Zr6Ge2N (P-31m) was studied in HSE06 hybrid DFT, where its bulk modulus B equals 107 GPa.

Within GGA-PBEsol, BaSrSTe (#160) is found to have a bulk modulus B of 40 GPa.

NbAg2 (#71) (in the unit cell of NbPd2) was studied in PET-OMat-S (machine-learned potential), where its bulk modulus B equals 215 GPa.

Ga4AsBi3 (#215) was studied in PET-MAD-S 1.6 (machine-learned potential), where its bulk modulus B equals 47 GPa.

In experiments on HfGeO4 (I41/a), the bulk modulus is 242 GPa (high-pressure angle-dispersive powder X-ray diffraction). Within GGA-PBEsol, hafnium germanate (#65) is found to have a bulk modulus B of 228 GPa.

Within PET-OMat-S (machine-learned potential), Fe4Co8Ga3Si (#221) is found to have a bulk modulus B of 192 GPa.

Ba2PtNiSe6 (#225) was studied in GGA-PBEsol, where its bulk modulus B equals 72 GPa.

Mg3ZnSTe3 (R3m) was studied in PET-OMat-S (machine-learned potential), where its bulk modulus B equals 40 GPa.

Mo4Ru5Al (#123) was studied in PET-OMat-S (machine-learned potential), where its bulk modulus B equals 252 GPa.

Zr2Al2C3 (#12) was studied in MACE-MPA-0 (machine-learned potential), where its bulk modulus B equals 175 GPa.

Within PET-MAD-S 1.6 (machine-learned potential), Hf2NbC2N (Imm2) is found to have a bulk modulus B of 226 GPa.

Within vdW-DF2, CsTlHg2Sb2 (#164) is found to have a bulk modulus B of 18 GPa.

Within PET-MAD-S 1.6+D3(BJ) (machine-learned potential), MgCdHg2S4 (#160) is found to have a bulk modulus B of 59 GPa.

Sc2Rh4PbAl (#123) was studied in HSEsol, where its bulk modulus B equals 183 GPa.

Ti2MoCo6Ni3 (R3m) was studied in r2SCAN meta-GGA, where its bulk modulus B equals 245 GPa.

Within HSE06 hybrid DFT, BaCa2Al (Cmcm) (on the lattice of BaCa2Sn) is found to have a bulk modulus B of 19 GPa.

Within PET-OMAD-S (machine-learned potential), Pb6SSe3Te2 (#156) is found to have a bulk modulus B of 47 GPa.

Within SevenNet-l3i5 (machine-learned potential), SrAuGa (Pnma) is found to have a bulk modulus B of 47 GPa.

VCr7 (I4/mmm) (at 6 GPa) was studied in GGA-PBEsol, where its bulk modulus B equals 297 GPa.

Within MACE-MPA-0 (machine-learned potential), DyLi2Pb (#225) is found to have a bulk modulus B of 26 GPa.

Within GFN1-xTB (tight binding), Ga2Al2BP5 (R3m) is found to have a bulk modulus B of 81 GPa.

MnFeCoNi5 (#38) was studied in GGA-PBEsol, where its bulk modulus B equals 212 GPa.

Hf2Zr2C3O (R-3m) (at 15 GPa) was studied in GGA-PBEsol, where its bulk modulus B equals 294 GPa.

MgLaNi2Sb2 (#164) was studied in PET-OMat-S (machine-learned potential), where its bulk modulus B equals 85 GPa.

strontium zinc oxide (#166) was studied in MACE-MPA-0 (machine-learned potential), where its bulk modulus B equals 61 GPa.

Within GGA-PBEsol, YB2 (P6/mmm) (on the lattice of NpB2) is found to have a bulk modulus B of 243 GPa.

Within SevenNet-0 (machine-learned potential), TaCo4Ti5 (#123) (remark: doubtful: it relaxed to a cell whose proportions differ from the given one's by over 8%) is found to have a bulk modulus B of 181 GPa.

Within GGA-PBEsol, Pb2NiF6 (#164) is found to have a bulk modulus B of 80 GPa.

Within PET-OMat-S (machine-learned potential), La3YAu4Pb4 (C2/m) is found to have a bulk modulus B of 58 GPa.

V3GeN2 (#194) was studied in MACE-MPA-0 (machine-learned potential), where its bulk modulus B equals 135 GPa.

Within r2SCAN meta-GGA, Ga2PN (#26) is found to have a bulk modulus B of 125 GPa.

ScAuV2O7 (C2) was studied in PET-OMat-S+D3(BJ) (machine-learned potential), where its bulk modulus B equals 62 GPa.